DFT results

Experiment gives CaMnSi (P4/nmm) a = 4.194 Å (300 K, powder X-ray diffraction). At the DFT-PBEsol level, CaMnSi [P4/nmm] shows a lattice constant a of 3.903 Å and a lattice constant c of 7.538 Å. At the DFT-PBEsol level, InGa2As3 [Imm2] shows a lattice constant a of 4.112 Å, a lattice constant b of 12.33 Å, a lattice constant c of 5.821 Å, a density of 5.389 g/cm³, a mean distance to the nearest neighbour of 2.487 Å and a shortest distance between two atoms of 2.463 Å. As measured, unstrained K2PtC2 (P-3m1) has a = 5.123 Å (298 K, neutron powder diffraction). According to DFT-PBE, K2PtC2 [P-3m1] (+2% biaxial strain in the (0001) plane) has a lattice constant a of 5.292 Å and a lattice constant c of 5.217 Å. At the DFT-PBEsol level, an aluminum substitutional on zinc (site 2 of 2) in HgCdZn2S4 [P3m1] (1 out of 8) shows a lattice constant a of 3.953 Å, a lattice constant c of 13.18 Å, a mean distance from the doped site to its 4 nearest neighbours of 2.325 Å and a change in volume per atom of 1.372 %.